Simulation summary

r2SCAN+rVV10 predicts that HfS3 (P21/m) has a formation energy of -1.39 eV per atom.
r²SCAN predicts that SrRu2Ge2 (I4/mmm) has a formation energy of -0.55 eV per atom.
r2SCAN+rVV10 (on a learned potential's structures, which DFT didn't relax again where its forces were small, with any size correction from that potential's own relaxations) predicts that Ag2BeBr4 (Fd-3m) (ion: Ag, by: vacancy, directions: 3) has an activation barrier for silver vacancy migration in three dimensions of 0.15 eV.
HSE06 defect energies with mass action predicts that tantalum-doped WS2 with a dopant concentration of 10^20.23 cm⁻³, annealed at 425 °C after growth at 900 °C, an anion share of 0.3 and a hydrogen partial pressure of 10^−3.5 bar (remark: hydrogen from H2 or its compound with the anion, whichever gives it the lower chemical potential; in holes, at the solubility limit) has a log10 of the maximum achievable doping in cm⁻³ of 20.61.
GGA-PBE gives H in a dilute W–Hf alloy (10 ppm Hf) at 295 °C a binding energy at the trapping site of 0.239 eV.
r²SCAN predicts that Rb2C2O4 (Pbam) has a theoretical VBM–CBM gap of 3.41 eV.
r2SCAN+U predicts that K2Co2O3 (C2) has a largest atomic magnetic moment of 2.34 μ_B, a magnetic polarization J of 0.00 T and a magnetic energy difference ΔE = E_other − EFM (lowest-energy other order) of -107.6 meV per magnetic atom.
r2SCAN+rVV10 predicts that NiAs-type NiPo has a formation energy of 0.02 eV per atom.
r²SCAN gives a (001) slab of Dy2NiSi2 (Immm) an electron work function of 3.08 eV.
r²SCAN gives CaLaSi2 (Amm2) a D_calc of 3.95 g/cm³, a ΔE vs. competing phases of 26 meV atom⁻¹, an atomization energy per atom of 4.54 eV per atom and an electronic DOS g(EF) of 0.65 per eV per atom.
r2SCAN predicts that arsenic-doped WSe2 with a dopant concentration of 10^17.5 cm⁻³, grown at 1100 °C and anion share 0.12 (remark: in holes, at the solubility limit) has a log10 of the maximum achievable doping in cm⁻³ of 20.21.
r²SCAN gives ordered Mg0.5Zn0.5S (I-42d) a K0 of 68 GPa.
r²SCAN predicts that Ca4Y2Se7 (P-1) has an average volume per atom of 27.5 Å³/atom.
rev-vdW-DF2 predicts that Tl2AgPS4 (C222) has an average volume per atom of 23.6 Å³/atom.
r²SCAN predicts that ThRu6P4 (P-6m2) has a formation energy of -0.83 eV per atom.
r²SCAN predicts that ZrO(SO4) (C2/c) has a net magnetic moment μ of 0.00 μB per atom.
PBEsol predicts that MoS2: monolayer MoS2 with 2 O and 1 H added, and 1 Mo removed, structure c5f1a5 has an energy relative to the starting structure of -1.51 eV.
r2SCAN+rVV10 gives B4O5S (P21/m) a D_calc of 2.12 g/cm³, a ΔE vs. competing phases of 46 meV atom⁻¹ and an atomization energy per atom of 6.44 eV per atom.
r²SCAN predicts that Y2B2Cl (P-6m2) has a theoretical VBM–CBM gap of 0.00 eV.
r²SCAN gives Mg2TiNi2 (I4/mmm) a formation energy of -0.27 eV per atom.
r2SCAN gives Si:Ga ([Ga] = 10^20.1 cm⁻³) grown at 650 °C a log10 hole carrier concentration (cm-3) of 20.10, an acceptor ionization energy of 0.0398 eV and a solute supersaturation Δμ of 0.219 eV.
r²SCAN predicts that B1 CaS has a net magnetic moment μ of 0.00 μB per atom.
Measurements on TlTaS3 (Pnma) find a volume of 22.97 Å³/atom (diffraction). r2SCAN+rVV10 predicts that TlTaS3 (Pnma) has an average volume per atom of 23.0 Å³/atom.
r²SCAN predicts that a (111) slab of WAl12 (Im-3) has a γ_surf of 1.32 J/m2.